Computed values

RuFe2Pt [P4/mmm]
functional: AM05
calculated electronic band gap: 0.0 eV

ZrSnSSe3 [P3m1], -1.2% biaxial strain in the (0001) plane
functional: rev-vdW-DF2
volume: 25 Å³/atom

ScAlO3 [R3c], -1.5% biaxial strain in the (0001) plane
functional: rigid-ion Morse (force field)
volume: 10 Å³/atom
experiment: unstrained ScAlO3 (Pnma): volume 9.30 Å³/atom (diffraction)

Ba2H3NO6 [P-62m], +2.4% biaxial strain in the (0001) plane
functional: SevenNet-0 (machine-learned potential)
strain energy: 4.702 meV/atom
avg. in-plane stress (+ = tension): 2.169 GPa

TiBaF<sub>6</sub> [R-3, #148]
functional: DFT-PBE
remark: doubtful
average electron effective mass: 5.54 m₀

chalcopyrite ZnGeAs<sub>2</sub>
functional: PET-OMAD-S (machine-learned potential)
volume: 22 Å³/atom
experiment: volume 22.40 Å³/atom (diffraction)

CrWHfN3 [P3m1]
functional: DFT-PBEsol
remark: not the ground state
electronic density of states near the Fermi level (within about 0.4 eV): 0.418 states/eV per atom
maximum site-projected spin moment: 1.912 μ_B

ordered CaZr<sub>0.5</sub>Ti<sub>0.5</sub>O<sub>3</sub> [P4/mmm, #123]
functional: DFT-PBEsol
volume: 13 Å³/atom

ordered Mg<sub>0.5</sub>Zn<sub>0.5</sub>SnO<sub>3</sub> [R3, #146]
functional: PBE+D3(BJ)
remark: without LO-TO splitting
highest phonon wavenumber at q = 0 (without LO–TO splitting): 599 cm-1

3R-MoS<sub>2</sub> [R3m, #160], external pressure of 6 GPa
functional: PET-MAD-S 1.6+D3(BJ) (machine-learned potential)
frequency of the lowest Γ-point optical mode (negative values denote imaginary frequencies): 281.7 cm-1

NbTi<sub>2</sub>ZrSi<sub>8</sub> [Pmm2, #25]
functional: DFT-PBEsol
volume: 15 Å³/atom

Zn<sub>3</sub>Cd<sub>3</sub>S<sub>5</sub>Se [P3m1, #156], +1% strain applied along the [11-20] axis
functional: DFT-PBEsol
mean transverse normal strain: -0.327 %

zinc-blende GaSb [F-43m, #216], (111) in-plane biaxial strain of -4.5%
functional: DFT-HSE06
calculated direct gap E<sub>g</sub>,dir: 0.450 eV
experiment: unstrained GaSb (zincblende, F-43m): band gap 0.75 eV (300 K, direct)

CsFeGaF6 [Imma]
functional: PBE+U
formation energy from the elements: -2.9 eV/atom

AlCoTi<sub>4</sub>N<sub>2</sub> [P-6m2, #187], -1.5% strain applied along the [0001] axis
functional: DFT-r2SCAN
calculated electronic band gap: 0.0 eV

FeNi<sub>3</sub> [Pmmn, #59]
functional: DFT-PBE
volume: 11 Å³/atom
experiment: FeNi3 (Pm-3m): volume 11.14 Å³/atom (diffraction)